Simulation summary

Task: estimate the r²SCAN+rVV10 result for Li2LaGaSe4 (I-42m).
Answer: average volume per atom 22.6 Å³/atom

Task: estimate the r2SCAN meta-GGA result for Ba3GeO5 (I4/mcm).
Answer: average volume per atom 17.3 Å³/atom

Experimentally, BiTh2N2 (I4/mmm) has a volume of 22.62 Å³/atom (diffraction).
Task: estimate the DFT (PBE) result for BiTh2N2 (I4/mmm).
Answer: average volume per atom 23.5 Å³/atom

Q: What does r²SCAN+rVV10 give for YAgSe2 (Pnma)?
A: The average volume per atom is 25.2 Å³/atom.

Task: estimate the r2SCAN meta-GGA result for AcCu3Zn2 (P6/mmm).
Answer: average volume per atom 17.3 Å³/atom

Q: What does r2SCAN meta-GGA give for Ba2ThZrO6 (Fm-3m)?
A: The average volume per atom is 16.9 Å³/atom.

Experiment gives TiAu (Pm-3m) a volume of 17.23 Å³/atom (diffraction).
Task: estimate the r2SCAN meta-GGA result for alpha-TiAu.
Answer: average volume per atom 16.8 Å³/atom

Q: What does r2SCAN meta-GGA give for Al4GeO2(AsO4)4 (P1)?
A: The average volume per atom is 13.7 Å³/atom.

Experiment gives LaOF (R-3m) a volume of 15.96 Å³/atom (diffraction).
Q: What does r2SCAN meta-GGA give for rhombohedral LaOF (R-3m)?
A: The average volume per atom is 15.9 Å³/atom.

Task: estimate the r2SCAN meta-GGA result for BaTa2O6 (P4/mmm).
Answer: average volume per atom 14.1 Å³/atom

Q: What does r2SCAN meta-GGA give for ScOsSi (Pnma)?
A: The average volume per atom is 16.0 Å³/atom.

Q: What does r²SCAN+rVV10 give for PbVO3Cl (Pca2_1) (no spin)?
A: The average volume per atom is 15.1 Å³/atom.

Q: What does r2SCAN meta-GGA give for CsNa4LaO4 (P-3m1)?
A: The average volume per atom is 18.0 Å³/atom.

Task: estimate the r2SCAN meta-GGA result for Na2Be3S4 (P-4m2).
Answer: average volume per atom 15.8 Å³/atom

Task: estimate the DFT (PBEsol) result for KNaRu3As3 (P4mm).
Answer: average volume per atom 20.1 Å³/atom

Q: What does DFT (PBEsol) give for Ag11As (C2/m)?
A: The average volume per atom is 16.8 Å³/atom.

As measured, PdAsSe (P213) has a volume of 18.87 Å³/atom (diffraction).
Task: estimate the r2SCAN meta-GGA result for PdAsSe (Pca21).
Answer: average volume per atom 19.3 Å³/atom

In experiments on BaAl2Ge2 (Pnma), the volume is 23.98 Å³/atom (diffraction).
Task: estimate the r2SCAN meta-GGA result for BaAl2Ge2 (Pnma).
Answer: average volume per atom 24.1 Å³/atom

Experimentally, Li2ZnCl4 (Fd-3m) has a volume of 19.77 Å³/atom (diffraction).
Q: What does r2SCAN meta-GGA give for Li2ZnCl4 (I-42m)?
A: The average volume per atom is 23.3 Å³/atom.

Experimentally, ZnGeAs2 (I-42d) has a volume of 22.40 Å³/atom (diffraction).
Q: What does r²SCAN+D4 give for chalcopyrite ZnGeAs2 (I-42d)?
A: The average volume per atom is 22.3 Å³/atom.

Task: estimate the DFT (PBE) result for CaBeSi (P6_3/mmc).
Answer: average volume per atom 18.9 Å³/atom

Q: What does DFT (PBE) give for BaCa4Sb3 (P-31m)?
A: The average volume per atom is 36.1 Å³/atom.

Task: estimate the r2SCAN meta-GGA result for Cs2Li3InS4 (Ibam).
Answer: average volume per atom 25.1 Å³/atom

Task: estimate the r²SCAN+rVV10 result for Hg7P4Cl6 (Pa-3).
Answer: average volume per atom 24.7 Å³/atom